DFT results

r2SCAN predicts that the ZrCuSn(112) surface [Pnma] has a surface energy of 1.46 J/m2.
r2SCAN predicts that SrCu₆As₄ [I4/mmm] has a theoretical band gap of 0.00 eV.
r2SCAN gives the Zr₅AgSn₃(101̄0) surface [P6₃/mcm] a work function of 4.19 eV.
r2SCAN predicts that cubic diamond (C) has a volume of 5.6 Å³/atom. Measurements on it find a volume of 5.67 Å³/atom (303 K, diffraction).
r2SCAN+U predicts that SrMnF5 [C2/c] has a theoretical least direct gap of 2.30 eV.
the RPA on formation and cohesion (on r2SCAN's orbitals) predicts that LuPt [Pnma] has a formation energy by the RPA of -1.28 eV per atom and a cohesive energy by the RPA of 6.10 eV per atom. Measurements on it find a formation enthalpy of -236.8 kJ/mol (298 K, high temperature calorimetry).
r2SCAN+DMFT on the frontier bands at 600 K, paramagnetic predicts that CrTiO₄ [I4₁md] (bands: r2scan, kelvin: 600) has a lasting local moment by DMFT on the frontier bands of 2 μB.
r2SCAN predicts that TaFe [R-3m] has a bulk modulus of 197 GPa.